{"formula": "BrOSb", "sg": "P4/nmm", "case": "two-dimensional (2D) nanosheet, 1 ML", "xc": "PBE+rVV10L", "VBM depth below vacuum [eV]": 6.73}
{"formula": "δ-GaSe", "case": "two-dimensional (2D) nanosheet, 1 ML", "lab value": "GaSe (P-6m2): ionisation energy = 5.4 eV (ultraviolet photoemission in ultrahigh vacuum)", "xc": "r2SCAN+D3(BJ)", "VBM depth below vacuum [eV]": 6.15}
{"formula": "Bi2Sb2SeTe5", "sg": "P2/m", "case": "two-dimensional (2D) nanosheet, 2 monolayers", "xc": "PBE+D3(BJ)", "VBM depth below vacuum [eV]": 4.88}
{"formula": "In2TeSe", "sg": "R3m", "case": "sheet, 1 layer", "xc": "r2SCAN+D3(BJ)", "remark": "doubtful", "VBM depth below vacuum [eV]": 5.56}
{"formula": "NNaO2", "sg": "Imm2", "case": "(100) surface, 7.1 Å slab", "xc": "LAK", "VBM depth below vacuum [eV]": 5.91}
{"formula": "In2O3", "sg": "P3_121", "case": "(0001) surface, 4.9 Å slab", "lab value": "In2O3 (Ia-3): ionisation energy = 8.15 eV", "xc": "AM05", "VBM depth below vacuum [eV]": 6.47}
{"formula": "GeSb4SnTe8", "sg": "Cm", "case": "two-dimensional (2D) nanosheet, 1 ML", "xc": "HSE06@PBE", "remark": "doubtful", "VBM depth below vacuum [eV]": 4.66}
{"formula": "O3Y2", "sg": "R-3c", "case": "(0001) surface, 10.0 Å slab", "xc": "LDA", "VBM depth below vacuum [eV]": 3.91}